Calculated properties

wurtzite InP (space group P63mc) by DFT-PBEsol → bulk modulus B 68 GPa [measured: InP (zincblende, F-43m): bulk modulus = 72.3 GPa]
Ti2LaNaO6 (space group P4/mmm), at 12 GPa by PET-OMAD-S (machine-learned potential) → bulk modulus B 237 GPa
SnSSe (space group P3m1), on the lattice of GeSSe by rev-vdW-DF2 → bulk modulus B 71 GPa
B2 AlRu by CHGNet 0.3.0 (machine-learned potential) → bulk modulus B 202 GPa [measured: bulk modulus = 208 GPa (polycrystal, experimental column of Table 8)]
face-centered cubic Ti by LAK → bulk modulus B 108 GPa [measured: Ti (α (hcp), P63/mmc): bulk modulus = 105.1 GPa]
AuLi3Br4 (space group I4/mmm) by DFT-PBE → bulk modulus B 30 GPa
GaScIn2O6 (space group P-6m2) by MACE-MPA-0 (machine-learned potential) → bulk modulus B 152 GPa
AgCoSi2 (space group Pmn21) by MACE-MPA-0 (machine-learned potential) → bulk modulus B 97 GPa
TiSnO3 (space group Imma) by MACE-MPA-0 (machine-learned potential) → bulk modulus B 159 GPa [measured: TiSnO3 (R-3): bulk modulus = 23 GPa (synchrotron powder diffraction in a diamond anvil cell to 19 GPa)]
HfZr2Ba3O9 (space group P4/mmm) by SevenNet-0 (machine-learned potential) → bulk modulus B 155 GPa
Ni8PdPtFe2 (space group Pm) by SevenNet-l3i5 (machine-learned potential) → bulk modulus B 206 GPa
AgBr (space group F-43m) by PET-OMAD-S (machine-learned potential) → bulk modulus B 35 GPa [measured: AgBr (Fm-3m): bulk modulus = 40.5 GPa (300 K)]
Ti3AlN4 (space group Pm-3m), on the lattice of Sc3AlN4 by SevenNet-l3i5 (machine-learned potential) → bulk modulus B 152 GPa
LiCdPO4 (space group I-4) by MACE-MPA-0 (machine-learned potential) → bulk modulus B 55 GPa
NiPtCu6 (space group Fm-3m) by PET-OMat-S (machine-learned potential) → bulk modulus B 157 GPa
ordered Zr0.5Ti0.5CrN2 (space group P2/m) by MACE-MPA-0 (machine-learned potential) → bulk modulus B 222 GPa
NaBr (space group Fm-3m), on the lattice of AgBr by DFT (LDA) → bulk modulus B 43 GPa [measured: unstrained NaBr (Fm-3m): bulk modulus = 20.4 GPa (shock wave)]
Mg2Li (space group P63/mmc) by DFT-PBEsol → bulk modulus B 29 GPa
ZrGe2SiO8 (space group Pmmm) by SevenNet-l3i5 (machine-learned potential) → bulk modulus B 212 GPa
InSbSTe2 (space group R3m) by PET-OMat-S+D3(BJ) (machine-learned potential) (remark: doubtful: the cell is unstable against strain in DFT) → bulk modulus B 40 GPa
ordered ScI1.5Br1.5 (space group R3) by SevenNet-0+D3(BJ) (machine-learned potential) → bulk modulus B 11 GPa
NaLaPI (space group P4/mmm), on the lattice of NaLaAsI by DFT-PBE → bulk modulus B 34 GPa
InZn2AgSe4 (space group I-42m) by PET-OMAD-S (machine-learned potential) → bulk modulus B 58 GPa
ordered Hf0.5Zr0.5Ge0.5Si0.5O4 (space group P-1) by PET-MAD-S 1.6 (machine-learned potential) → bulk modulus B 243 GPa
BaBrI (space group P3m1) by DFT (LDA) → bulk modulus B 17 GPa
TiCaO2Te (space group P4/mmm) by DFT-PBE → bulk modulus B 88 GPa
ordered NiAs0.5Sb0.5 (space group Cm) by PET-OMat-S (machine-learned potential) → bulk modulus B 114 GPa
ordered Zn0.5Mg0.5 (space group P4/mmm) by PET-OMAD-S (machine-learned potential) (remark: doubtful) → bulk modulus B 53 GPa
WCrO6 (space group P4/nmm) by PET-MAD-S 1.6 (machine-learned potential) → bulk modulus B 58 GPa
WS3 (space group P6/mmm) by PET-MAD-S 1.6 (machine-learned potential) → bulk modulus B 84 GPa
HfPdAl (space group F-43m), on the lattice of HfAuAl by DFT-PBEsol → bulk modulus B 112 GPa
CdBaOSe (space group Cmcm) by PET-OMat-S (machine-learned potential) → bulk modulus B 45 GPa